crystal, space group, case, theory, result, experimental value
Pt3Te8, R-3, -, r2SCAN+rVV10, magnetic moment 0.00 μB per atom, -
Sr23MgHf4O32, "Cmmm, #65", -, r2SCAN, formation energy -3.15 eV per atom, -
(11-20)-oriented Hf3Cu4Ge2 surface, "P-62m, #189", slab: large, r2SCAN, adsorption energy of F by r2SCAN -2.69 eV, -
Sc16TiGe15O56, "R-3m, #166", -, r2SCAN, formation energy -2.81 eV per atom, -
Dy2Rh3Si5, "C2/c, #15", -, r2SCAN, bulk modulus 160 GPa, -
Na2Si2O5, "Pna2_1, #33", -, r2SCAN, formation energy -2.73 eV per atom, "Na2Si2O5 (SOL-A): formation enthalpy -590.36 kcal/mol, or -2.8445 eV/atom (298 K)"
AlZr6N4, Cmcm, -, r2SCAN, bulk modulus 189 GPa, -
Na3YBr6, P21/c, -, r2SCAN+rVV10, magnetic moment 0.00 μB per atom, -
(131)-oriented CePtSi2 surface, "Cmcm, #63", -, r2SCAN, surface energy 1.29 J/m², -
CsCuO, Cmcm, "neutral O vacancy, O-rich", r2SCAN, formation energy 4.10 eV, -
InGaTe3, "Cc, #9", -, r2SCAN, density 5.44 g/cm³; energy above competing phases 3 meV/atom; cohesive energy 2.84 eV/atom, -
YHf3N4, "P6_3/mmc, #194", He_i defect, r2SCAN, binding energy of one added He atom -2.54 eV; volume that one added He atom takes up 3.8 Å³; change of the cell's net moment with one He atom added 0.00 μB, -
Sr4V4O11, Pm, -, r2SCAN, largest atomic moment 1.09 μB; magnetisation 0.00 T; lead of parallel spins over the best other order -6 meV per magnetic atom, -
double perovskite La2MgGeO6, -, -, "a hybrid's calculation of manganese's light (HSE06 ΔSCF on r2SCAN+U's structure, scaled to measurement)", energy of Mn²⁺'s emission 1.553 eV, -
Ta2Ir3B5, "Cmcm, #63", -, r2SCAN, magnetic moment 0.00 μB per atom, -
Ga2SiS, "I-42d, #122", Co_Ga defect, "the study of a defect (r2SCAN, against HSE06's band edges)", "defect's formation energy in mid-gap, under the growth that favours it 2.36 eV", -